First-principles data

1. AlBAs2 (#115): PBEsol cell length a 3.648 Å, unit-cell parameter c 5.420 Å, crystallographic density Dx 4.319 g/cc, average nearest-neighbor distance ⟨dNN⟩ 2.216 Å, min. As–1NN distance 2.153 Å, longest As–neighbour distance in the first coordination sphere 2.404 Å
2. HfRh3 (#221): PBEsol cell length a 3.894 Å, crystallographic density Dx 13.70 g/cc, average nearest-neighbor distance ⟨dNN⟩ 2.754 Å, min. Rh–1NN distance 2.754 Å, longest Rh–neighbour distance in the first coordination sphere 2.754 Å; vs observed: a = 3.911 Å (Cu3Au type)
3. TiW3Al2C2 (#156): PBEsol cell length a 2.988 Å, unit-cell parameter c 13.54 Å, crystallographic density Dx 10.74 g/cc, average nearest-neighbor distance ⟨dNN⟩ 2.265 Å
4. zinc-blende BeS (F-43m): PBEsol cell length a 4.840 Å, crystallographic density Dx 2.406 g/cc, average nearest-neighbor distance ⟨dNN⟩ 2.096 Å, average distance from Be to its 4 nearest neighbors 2.096 Å; vs observed: a = 4.86 Å (sphalerite, powder), density 2.36 g/cm³ (cubic, 298 K)
5. fcc Ir (#225), at 5 GPa: PBEsol cell length a 3.814 Å, crystallographic density Dx 23.01 g/cc, average nearest-neighbor distance ⟨dNN⟩ 2.697 Å, min. Ir–1NN distance 2.697 Å, longest Ir–neighbour distance in the first coordination sphere 2.697 Å, volume strain εV -1.243 %; vs observed: Ir (cubic, Fm-3m) at ambient pressure: density 22.5 g/cm³; Ir (fcc, Fm-3m) at ambient pressure: a = 3.83 Å (298 K)
6. ordered GeS0.5Te0.5 (#160), -0.5% biaxial strain in the (0001) plane: rev-vdW-DF2 cell length a 3.984 Å, unit-cell parameter c 20.66 Å, crystallographic density Dx 5.349 g/cc, average nearest-neighbor distance ⟨dNN⟩ 2.689 Å, min. Ge–1NN distance 2.587 Å, longest Ge–neighbour distance in the first coordination sphere 3.001 Å
7. TiMo (Pm-3m): PBEsol cell length a 3.127 Å, crystallographic density Dx 7.811 g/cc, average nearest-neighbor distance ⟨dNN⟩ 2.708 Å
8. AlB2-type ScB2, at 1.5 GPa: PBEsol cell length a 3.119 Å, unit-cell parameter c 3.474 Å, crystallographic density Dx 3.777 g/cc, average nearest-neighbor distance ⟨dNN⟩ 2.034 Å, min. B–1NN distance 1.801 Å, longest B–neighbour distance in the first coordination sphere 1.801 Å; vs observed: ScB2 (AlB2 type, P6/mmm) at ambient pressure: a = 3.146, c = 3.517 Å; ScB2 (hexagonal, P6/mmm) at ambient pressure: density 3.67 g/cm³ (theoretical density)
9. TaN (P-62m): PBEsol cell length a 5.181 Å, unit-cell parameter c 2.894 Å, crystallographic density Dx 14.44 g/cc, average nearest-neighbor distance ⟨dNN⟩ 2.076 Å, min. N–1NN distance 2.037 Å, longest N–neighbour distance in the first coordination sphere 2.153 Å; vs observed: a = 5.191, c = 2.906 Å (ε, hexagonal), density 13800 kg/m³ (ε, hexagonal)
10. YNiSb (#216), at 4.5 GPa: PBEsol cell length a 6.187 Å, crystallographic density Dx 7.556 g/cc, average nearest-neighbor distance ⟨dNN⟩ 2.679 Å, min. Y–1NN distance 2.679 Å, longest Y–neighbour distance in the first coordination sphere 2.679 Å, volume strain εV -3.965 %; vs observed: YNiSb (F-43m) at ambient pressure: a = 6.312 Å (diffraction)
11. cubic perovskite CsHgF3, at 5 GPa: r2SCAN cell length a 4.493 Å, crystallographic density Dx 7.151 g/cc, average nearest-neighbor distance ⟨dNN⟩ 2.432 Å, min. F–1NN distance 2.246 Å, longest F–neighbour distance in the first coordination sphere 2.246 Å, volume strain εV -6.664 %; vs observed: CsHgF3 (Pm-3m) at ambient pressure: a = 4.57 Å
12. fluorite-type PtSn2: PBEsol cell length a 6.458 Å, crystallographic density Dx 10.67 g/cc, average nearest-neighbor distance ⟨dNN⟩ 2.796 Å, min. Pt–1NN distance 2.796 Å, longest Pt–neighbour distance in the first coordination sphere 2.796 Å; vs observed: a = 6.43 Å (fluorite type (C1), 298 K)
13. cubic perovskite CsCdF3 (Pm-3m): PBEsol cell length a 4.471 Å, crystallographic density Dx 5.617 g/cc, average nearest-neighbor distance ⟨dNN⟩ 2.421 Å; vs observed: a = 4.465 Å (295 K, X-ray diffraction), density 5.639 g/cm³ (perovskite (cubic), 298 K, X-ray)
14. ordered Ga0.5Al0.5N (#123), +1.5% uniaxial strain along [110]: PBEsol cell length a 2.944 Å, unit-cell parameter c 4.128 Å, crystallographic density Dx 5.788 g/cc, average nearest-neighbor distance ⟨dNN⟩ 2.062 Å, min. Ga–1NN distance 2.062 Å, longest Ga–neighbour distance in the first coordination sphere 2.102 Å
15. Ag (#225): PBEsol cell length a 4.053 Å, crystallographic density Dx 10.77 g/cc, average nearest-neighbor distance ⟨dNN⟩ 2.866 Å, minimum distance from Ag to any other atom 2.866 Å; vs observed: a = 4.077 Å (fcc, 293 K), density 10.5 g/cm³ (cubic close-packed)
16. HfZrTi2N4 (#99): r2SCAN cell length a 3.130 Å, unit-cell parameter c 8.822 Å, crystallographic density Dx 8.097 g/cc, average nearest-neighbor distance ⟨dNN⟩ 2.117 Å
17. AlB2-type VB2 (#191): PBEsol cell length a 2.984 Å, unit-cell parameter c 2.986 Å, crystallographic density Dx 5.233 g/cc, average nearest-neighbor distance ⟨dNN⟩ 1.908 Å, average distance from V to its 12 nearest neighbors 2.280 Å; vs observed: a = 2.998, c = 3.057 Å (AlB2 type), density 5.1 g/cm³ (AlB2 type, X-ray density)
18. Ag3In (P-3m1): PBEsol cell length a 2.992 Å, unit-cell parameter c 9.391 Å, crystallographic density Dx 10.00 g/cc, average nearest-neighbor distance ⟨dNN⟩ 2.884 Å
19. fluorite-type SrCl2 (#225), at 3 GPa: PBEsol cell length a 6.761 Å, crystallographic density Dx 3.407 g/cc, average nearest-neighbor distance ⟨dNN⟩ 2.928 Å, min. Sr–1NN distance 2.928 Å, longest Sr–neighbour distance in the first coordination sphere 2.928 Å, volume strain εV -6.496 %; vs observed: SrCl2 (cubic, Fm-3m) at ambient pressure: a = 7 Å; SrCl2 (fluorite, Fm-3m) at ambient pressure: density 3.052 g/cm³ (300 K, X-ray density)
20. defect chalcopyrite HgAl2S4: PBEsol cell length a 5.508 Å, unit-cell parameter c 10.21 Å, crystallographic density Dx 4.104 g/cc, average nearest-neighbor distance ⟨dNN⟩ 2.304 Å; vs observed: a = 5.488, c = 10.26 Å (defect chalcopyrite, 298 K), density 4.11 g/cm³ (tetragonal, chalcopyrite type, X-ray density)
21. TaNbWC3 (#107): r2SCAN cell length a 3.137 Å, unit-cell parameter c 13.35 Å, crystallographic density Dx 12.49 g/cc, average nearest-neighbor distance ⟨dNN⟩ 2.191 Å
22. calcite-type ScBO3, at 4.5 GPa: PBEsol cell length a 4.740 Å, unit-cell parameter c 14.99 Å, crystallographic density Dx 3.545 g/cc, average nearest-neighbor distance ⟨dNN⟩ 1.524 Å, min. B–1NN distance 1.379 Å, longest B–neighbour distance in the first coordination sphere 1.379 Å; vs observed: ScBO3 (calcite type, R-3c) at ambient pressure: density 3.45 g/cm³; ScBO3 (calcite, R-3c) at ambient pressure: a = 4.748, c = 15.262 Å
23. Li3Sb (#225), -0.5% uniaxial strain along [111]: r2SCAN cell length a 6.521 Å, crystallographic density Dx 3.415 g/cc, average nearest-neighbor distance ⟨dNN⟩ 2.813 Å, min. Li–1NN distance 2.813 Å, longest Li–neighbour distance in the first coordination sphere 2.827 Å, average lateral strain 0.009 %; vs observed: unstrained Li3Sb (β, BiF3 type, Fm-3m): a = 6.572 Å; unstrained Li3Sb (β, Fm-3m): density 3.29 g/cm³
24. Rb2PtC2 (#164), -1.5% biaxial strain in the (0001) plane: PBEsol cell length a 5.270 Å, unit-cell parameter c 5.194 Å, crystallographic density Dx 5.184 g/cc, average nearest-neighbor distance ⟨dNN⟩ 2.137 Å, min. Pt–1NN distance 1.959 Å, longest Pt–neighbour distance in the first coordination sphere 1.959 Å; vs observed: unstrained Rb2PtC2 (P-3m1): a = 5.369, c = 5.224 Å (diffraction)
25. anti-CdCl2-type Cs2O (#166), at 3 GPa: PBEsol cell length a 3.962 Å, unit-cell parameter c 18.53 Å, crystallographic density Dx 5.571 g/cc, average nearest-neighbor distance ⟨dNN⟩ 2.749 Å, min. Cs–1NN distance 2.749 Å, longest Cs–neighbour distance in the first coordination sphere 2.749 Å; vs observed: Cs2O (R-3m) at ambient pressure: density 4.65 g/cm³; Cs2O (anti-CdCl2 type, R-3m) at ambient pressure: a = 4.256, c = 18.99 Å (single crystal, single-crystal X-ray diffraction)
26. LaZn (#221): PBEsol cell length a 3.688 Å, crystallographic density Dx 6.763 g/cc, average nearest-neighbor distance ⟨dNN⟩ 3.194 Å; vs observed: a = 3.76 Å (diffraction)
27. alpha-GeTe: r2SCAN cell length a 4.187 Å, unit-cell parameter c 11.03 Å, crystallographic density Dx 5.957 g/cc, average nearest-neighbor distance ⟨dNN⟩ 2.814 Å, min. Te–1NN distance 2.814 Å, longest Te–neighbour distance in the first coordination sphere 3.292 Å; vs observed: a = 4.17, c = 10.71 Å (rhombohedral), density 6.2 g/cm³ (approximate)
28. zinc-blende ZnTe, at 4 GPa: PBEsol cell length a 5.937 Å, crystallographic density Dx 6.127 g/cc, average nearest-neighbor distance ⟨dNN⟩ 2.571 Å, min. Te–1NN distance 2.571 Å, longest Te–neighbour distance in the first coordination sphere 2.571 Å, volume strain εV -6.196 %; vs observed: ZnTe (F-43m) at ambient pressure: density 5.65 g/cm³; ZnTe (sphalerite, F-43m) at ambient pressure: a = 6.102 Å (298 K)
29. cubic CdTe, at 2 GPa: PBEsol cell length a 6.399 Å, crystallographic density Dx 6.085 g/cc, average nearest-neighbor distance ⟨dNN⟩ 2.771 Å, min. Cd–1NN distance 2.771 Å, longest Cd–neighbour distance in the first coordination sphere 2.771 Å, volume strain εV -4.261 %; vs observed: CdTe (cubic, F-43m) at ambient pressure: density 5.86 g/cm³; CdTe (zincblende (B3), F-43m) at ambient pressure: a = 6.44 Å
30. antiperovskite Ti3InC (#221): PBEsol cell length a 4.200 Å, crystallographic density Dx 6.062 g/cc, average nearest-neighbor distance ⟨dNN⟩ 2.274 Å; vs observed: a = 4.199 Å (perovskite)
31. zinc-blende GaP (#216): PBEsol cell length a 5.436 Å, crystallographic density Dx 4.164 g/cc, average nearest-neighbor distance ⟨dNN⟩ 2.354 Å, average distance from P to its 4 nearest neighbors 2.354 Å; vs observed: a = 5.44 Å (300 K), density 4.13 g/cm³ (theoretical density)
32. Heusler YAu2In (#225): PBEsol cell length a 6.882 Å, crystallographic density Dx 12.18 g/cc, average nearest-neighbor distance ⟨dNN⟩ 2.980 Å; vs observed: a = 6.905 Å (diffraction)